tetragonal BiOCl (space group P4/nmm) by optB86b-vdW => theoretical band gap E$_{g}$ 2.62 eV [experiment: band gap = 3.2 eV (approximate value)]
LiBaPO4 (space group P31c) by HSE06 => theoretical band gap E$_{g}$ 6.37 eV
Sc$_{7}$P$_{3}$ (space group P6$_{3}$mc) by PBEsol => theoretical band gap E$_{g}$ 0.00 eV
InGaS3 (space group Ama2) by HSE06 => theoretical band gap E$_{g}$ 2.64 eV [experiment: InGaS3 (P61): band gap = 2.73 eV (imaging spectroscopic ellipsometry)]